Crystal & Space group & Case & Functional & Remark & Computed band-gap energy [eV] & measured \\
\hline
SSeW & - & 2D sheet, bilayer, one layer rotated by 180°, S directly above W & HSE06 & - & 1.58 & - \\
MnP-type palladium monogermanide & - & - & vdW-DF-cx & - & 0.00 & - \\
HfSTe & - & 2D sheet, parallel-stacked bilayer, S on top of Te & r2SCAN & - & 0.20 & - \\
CoNiSSe & P3m1 & 1:1 superlattice & PBEsol & - & 0.00 & - \\
Ba2Sb & I4/mmm & - & WC & - & 0.00 & - \\
CdCl2 & - & sheet, two layers, turned 180°, Cl over Cd & MS2 & - & 4.26 & - \\
Pt4S3Se4Te & P3m1 & - & PBE+D3(BJ) & - & 0.00 & - \\
anatase (titanium dioxide) & - & - & GW (G₀W₀@PBEsol) & - & 3.68 & band gap 3.14 eV (anatase, powder, single-beam photoacoustic spectroscopy) \\
ordered MgTe0.5Se0.5 & P4/mmm & 3:3 superlattice & PBE & - & 0.75 & - \\
Th2N2BrCl & P21/m & 2 + 2 superlattice & r2SCAN+SOC & - & 2.92 & - \\
BiSSbTe2 & - & 2D sheet, bilayer, one layer rotated by 180°, Te directly above Sb & HSE06@PBE & - & 0.85 & - \\
HfSi8TiV2 & Amm2 & - & PBEsol & - & 0.00 & - \\
BiSbSeTe2 & - & sheet, two layers, parallel, Te over Bi & HSE06@PBE & - & 0.74 & - \\
ordered Si0.5Ge0.5 & Pmma & 2:2 superlattice & PBEsol0 & doubtful: differences from other cells or methods may come from unequal k-meshes, smearings or other settings & 1.53 & Si0.5Ge0.5 (alloy, amorphous): optical gap 1.45 eV (film, hydrogenated a-Si,Ge:H, about 50 at.% Ge, glow discharge, Tauc plot) \\
CdPb3Se4 & C2/m & - & PBE & - & 0.79 & - \\
Ge3Se2SnTe2 & R3m & 2:2 superlattice & GW (G₀W₀@PBEsol) & - & 0.41 & - \\
InS (indium monosulfide) & - & 2D sheet & PBE+rVV10L & - & 1.80 & - \\
Be4Br6ClI & Pm & 2:2 superlattice & HSE06@PBE & - & 6.01 & - \\
hexagonal yttrium oxide & P-3m1 & - & GW (G₀W₀@PBEsol) & - & 5.88 & Y2O3 (Ia-3): band gap 5.6 eV (approximate value) \\
ordered In0.5Ga0.5Te & - & 2D sheet, bilayer, one layer rotated by 180°, Te directly above In & PBE+D3 & - & 0.82 & - \\
STeW & - & 2D sheet, parallel-stacked bilayer, S on top of Te & PBE+D3(BJ) & doubtful: the gap is so narrow that the bands may be crossed or inverted & 0.13 & - \\
ZrTe2 (zirconium ditelluride) & - & 2D sheet, parallel-stacked bilayer, Te on top of Zr & PBE+D3(BJ) & - & 0.00 & - \\
SnS2 (tin disulfide) & - & 2D sheet, parallel-stacked bilayer, S on top of Sn & HSE06 & - & 2.18 & - \\
PdPtTe2Se2 & P3m1 & 2 + 2 superlattice & PBE & - & 0.00 & - \\
HfN2Sc & P4/mmm & 1:1 superlattice & LDA & - & 0.00 & - \\
CdBr2 (cadmium bromide) & - & 2D sheet, parallel-stacked bilayer, Br on top of Cd & LDA+SOC & - & 2.61 & - \\
MoTe2 (molybdenum ditelluride) & - & 2D sheet, parallel bilayer, Te-on-Te stacking & PBEsol & - & 1.07 & - \\
HfZrPd2Sn2 & P-4m2 & 2 + 2 superlattice & HSE06@PBE & - & 0.48 & - \\
Ge2SSeSn2Te2 & Pm & 4:4 superlattice & HSE06@PBE & - & 0.63 & - \\
MoSeTe & - & sheet & revTPSS & - & 1.40 & - \\
As2GaSc & R3m & - & LDA & - & 0.59 & - \\
BiSbSe2Te & - & 2D sheet & PBE0@PBE & - & 1.99 & - \\